When Al2TaTi5C4 (space group P3m1) is calculated with PBEsol, the lowest optical-branch frequency at the BZ center (negative for an imaginary mode) is 70.43 1/cm, the basal-plane ρ_e-ph at room temperature is 27.67 micro-ohm cm, the ρ_ph(300 K) along c is 101.4 micro-ohm cm, the electron-phonon coupling constant λ is 0.302 and the mean free path l_e of conduction electrons at room temperature is 7.657 nm.

We ran r2SCAN on Ra2MgCaSe4 (space group P2/m) and found that its average volume per atom is 31.0 Å³/atom.

We ran PBEsol on In4NiCuCa2 (space group Amm2) (remark: without LO-TO splitting) and found that its top zone-centre optical mode is 193 1/cm.

We ran AM05 on PtMn3 (space group Pm-3m) and found that its net magnetic moment μ is 0.39 μB per atom.

We ran PBEsol on baddeleyite-type TaNO (remark: doubtful: two programs disagree under PBEsol) and found that its E_form is -2.04 eV/atom.

When LaLuSbTe (space group R3m) is calculated with MS1, the average volume per atom is 30.6 Å³/atom.

We ran PET-OMat-S (machine-learned potential) on Pb2Ge7Si3 (space group P3m1) and found that its shear modulus (VRH average) is 28.84 GPa, its polycrystalline Young's modulus (Hill) is 72.74 GPa, its C11 is 89.74 GPa, its C12 is 31.09 GPa, its C13 is 27.72 GPa and its C33 is 104.7 GPa.

Measurements on Cd (P63/mmc) at ambient pressure find a volume of 21.59 Å³/atom (diffraction). We ran PBEsol on hcp Cd (3 GPa) and found that its average volume per atom is 20.1 Å³/atom.

We ran SevenNet-0 (machine-learned potential) on trigonal BaSi2 (space group P-3m1) (-0.75% (10-10) biaxial strain) and found that its strain energy is 0.230 meV atom⁻¹ and its mean in-plane stress (negative in compression) is -0.190 GPa.

When RhSi2 (space group Fm-3m) is calculated with PET-OMat-S (machine-learned potential), the shear modulus (VRH average) is 14.10 GPa, the polycrystalline Young's modulus (Hill) is 41.07 GPa, the C11 is 171.7 GPa, the C12 is 150.8 GPa, the C44 is 17.22 GPa and the ν_H is 0.457.

We ran HSE06+D3(BJ) on P8SeS3 (space group P1) and found that its E_form is -0.05 eV/atom.

When AuSrBaAs (space group F-43m) is calculated with PBEsol, the E_form is -0.94 eV/atom.

We ran PBEsol on Y2O3 (space group R-3c) and found that its highest zone-center phonon frequency of the computed cell is 577.5 1/cm.

We ran HSEsol+SOC on PtHf3Se8 (space group P-3m1) (-1.6% (0001) biaxial strain) and found that its calculated E_g (direct) is 1.646 eV.

We ran r2SCAN on Ga2Zr (space group Cmcm) (remark: without LO-TO splitting) and found that its top zone-centre optical mode is 251 1/cm.

We ran r2SCAN on Au2Pd2SnSb (space group R3m) and found that its ρ is 11.17 g/cm^3, its avg. NN distance r_NN is 2.725 Å, its cell parameter a is 4.085 Å, its unit-cell parameter c is 26.15 Å and its ⟨d_NN⟩ (Pd site, 10-fold coordination) is 3.070 Å.

We ran HISS+SOC on PbCaSO6 (space group P312) and found that its calculated E_g (direct) is 4.553 eV.

When Nb6IrAl (space group Pm-3) is calculated with PET-OMat-S (machine-learned potential) (remark: without LO-TO splitting), the top zone-centre optical mode is 287 1/cm.

When InCuS2 (I-42d) is measured, the band gap is 1.55 eV (bulk). We ran LC-ωPBE on CuAu-ordered InCuS2 (space group P-4m2) and found that its calculated E_g (direct) is 6.210 eV.

We ran MACE-MPA-0 (machine-learned potential) on ZrHf5O6 (space group P-6) and found that its incompressibility is 168 GPa.

When AuZr (space group P4/nmm) is calculated with PBEsol, the average volume per atom is 19.3 Å³/atom.

We ran LDA on AlCuPtNb (space group F-43m) and found that its average volume per atom is 14.4 Å³/atom.

When Cs2TeCl4Br2 (space group I4/mmm) is calculated with LDA, the electron effective mass is 0.54 m_0.

We ran PBEsol on NaMoTl2F6 (space group Fm-3m) (+2% biaxial strain in the (111) plane) and found that its calculated bandgap is 0.75 eV.

We ran PET-OMat-S (machine-learned potential) on Zn2ScSi (space group P4/mmm) and found that its lowest optical-branch frequency at the BZ center (negative for an imaginary mode) is 112.9 1/cm.

We ran HSE06 on Cu4SrBa (space group Immm) and found that its density of states within about 0.2 eV of the Fermi energy is 0.330 states/eV per atom.

Measurements on SiP (Cmc21) find a density of 2.4 g/cm³ (powder). We ran r²SCAN+D3(BJ) on SiP (space group P-3m1) and found that its cell parameter a is 3.520 Å, its unit-cell parameter c is 7.611 Å, its ρ is 2.402 g/cm^3, its avg. NN distance r_NN is 2.256 Å, its d_min(P–first shell) is 2.256 Å and its longest P–neighbour distance in the first coordination sphere is 2.256 Å.

When Zn3CuSc3Si2 (space group P-62m) is calculated with r²SCAN+SOC, the average volume per atom is 16.1 Å³/atom.

We ran HSE06 on CrMgBa2O6 (space group Fm-3m) and found that its electron effective mass is 1.10 m_0.

We ran r2SCAN on Cu4LaBa (space group P6/mmm) (in the unit cell of BaLaZn4) (remark: without LO-TO splitting) and found that its top zone-centre optical mode is 118 1/cm.

When AgBa2P (space group R3m) is calculated with PBEsol (remark: doubtful), the mean electronic dielectric constant ε_∞ is 11.10 and the direction-averaged n(0) is 3.331.

We ran PBEsol+DMFT on Co4Ir (space group I4/m) and found that its largest paramagnetic-state d-shell local moment at long times is 0.668 μB, its maximum equal-time d-shell moment is 1.620 μB and its effective mass enhancement is 2.037.